Experimentally, unstrained AlAs (cubic, F-43m) has a band gap of 2.16 eV (indirect). At the GW (G0W0 from PBE) level, zinc-blende AlAs (space group F-43m) (+2.25% biaxial strain in the (001) plane, other dimensions held) shows a calculated E_g of 2.0 eV.
According to DFT (PBE), Mo2Rh3 (space group P-3m1) (at 10 GPa) has a calculated E_g of 0.0 eV.
According to AM05, In2GaN3 (space group P3m1) has a calculated E_g of 0.0 eV.
At the RPBE level, VWC (space group Pmn21) (-1.6% uniaxial strain along [100]) shows a calculated E_g of 0.0 eV.
Experimentally, SnO2 (P42/mnm) has a band gap of 3.5 eV (n-type electrode). According to HSEsol, rutile tin(IV) oxide ((110) in-plane biaxial strain of -1%) has a calculated E_g of 3.0 eV.
Experiment gives InP (F-43m) a band gap of 1.34 eV (zincblende, 298 K, direct). At the PBE0 level, zinc-blende InP (space group F-43m) shows a calculated E_g of 2.0 eV.
At the DFT (PBEsol) level, Rb3YF6 (space group I4/mmm) shows a calculated E_g of 5.1 eV.
According to PW91, an atomically thin sheet of Ge2WCrTe6 (biaxial strain ε_∥ = +4.8%) has a calculated E_g of 0.0 eV.
At the DFT (LDA) level, Ge2ZrSnO6 (space group R3m) (6 GPa) shows a calculated E_g of 2.3 eV.
At the hybrid DFT (HSE06) level, zinc-blende iron monoxide (remark: not the ground state) shows a calculated E_g of 0.0 eV.
According to DFT (PBEsol), NbWCo6 (space group P-6m2) (in the ferromagnetic phase) has a calculated E_g of 0.0 eV.
According to GW (G0W0 from PBE), In4Se3S (space group P3m1) has a calculated E_g of 0.9 eV.
When HfTiO4 (orthorhombic, Pbcn) is measured, the optical gap is 3.42 eV (film, annealed, indirect allowed transition, XPS Hf:Ti 0.38:0.62, optical absorption). According to optB88-vdW, HfTiO4 (hafnium titanate) (space group P2_1/c) (+1% uniaxial strain parallel to [100]) has a calculated E_g of 2.2 eV.
According to DFT (PBE), MgLa2WO6 (space group R-3) ((11-20) in-plane biaxial strain of +2.4%) has a calculated E_g of 0.0 eV.
As measured, unstrained InGaO3 (β-Ga2O3 type, C2/m) has a band gap of 3.3 eV (approximate). According to HSE06@PBE, InGaO3 (space group R3c) ((11-20) in-plane biaxial strain of -3%) has a calculated E_g of 3.2 eV.
Measurements on Be (P63/mmc) find a band gap of 0 eV (a metal, no gap). At the DFT (PBEsol) level, Be (beryllium) (space group P4_2/mnm) shows a calculated E_g of 0.0 eV.
When LaRu2As2 (I4/mmm) is measured, the band gap is 0 eV (a metal, no gap). At the DFT (PBE) level, LaRu2As2 (space group I4/mmm) shows a calculated E_g of 0.0 eV.
When SiO2 (phase not stated) is measured, the band gap is 9.0 eV (300 K). According to HSE06@PBE, SiO2 (silicon(IV) oxide) (space group P6_322) has a calculated E_g of 7.2 eV.
In the lab, unstrained CdTe (cubic, F-43m) shows a band gap of 1.45 eV. According to DFT (PBE), NaCl-type cadmium(II) telluride (-2.25% uniaxial strain parallel to [110]) has a calculated E_g of 0.0 eV.
At the WC level, cubic dilithium sulfide ((001) in-plane biaxial strain of -1%) shows a calculated E_g of 3.3 eV.
According to HSE06@PBE, Ba3ZrHf2O9 (space group P4/mmm) has a calculated E_g of 5.2 eV.
According to DFT (LDA), Sn3SiGe2 (space group Imm2) ((001) in-plane biaxial strain of +1%) has a calculated E_g of 0.0 eV.
At the DFT (PBEsol) level, CsLaCl4 (space group R-3m) (constrained to the CsLuCl4 lattice) shows a calculated E_g of 4.4 eV.
According to GW (G0W0 from PBE), GeSi5C6 (space group P3m1) (6 GPa) has a calculated E_g of 2.5 eV.